Computed values

Crystal, Space group, Theory, Remark, Calculated band gap [eV], measured
AuY2Se, Cmcm, HSE06, -, 0.00, -
Zn2Sr2As3, C2/m, HSE06, -, 0.65, -
Ba2O2F2, C2/m, HSE06, -, 5.06, -
Cd3BeTe4, P-43m, G0W0 with spin-orbit coupling, -, 2.12, -
olivine ScLiGeO4, -, an optimally tuned hybrid with spin-orbit coupling, -, 7.17, -
schafarzikite-type NiSb2O4, -, r2SCAN, -, 1.86, -
Sr16HgZn7P16, P1, HSEsol, -, 1.47, -
monazite-type NdAsO4, -, HSE06, 4f levels left out, 6.24, -
SnSr2O4, Cmce, HSE06, -, 4.61, "optical gap = 4.6 eV (roughly, at an unstated temperature, by optical absorption)"
BiPb15Se16, Im-3m, r2SCAN+rVV10, -, 0.00, -
Sc3YO6, P2_1/m, evGW0, -, 5.22, -
ordered inverse spinel TiZn2O4, -, r2SCAN, -, 2.80, "TiZn2O4 (cubic inverse spinel, Fd-3m): optical gap = 3.44 eV (direct Tauc plot, phase assigned within multiphase powder, diffuse reflectance Tauc plot)"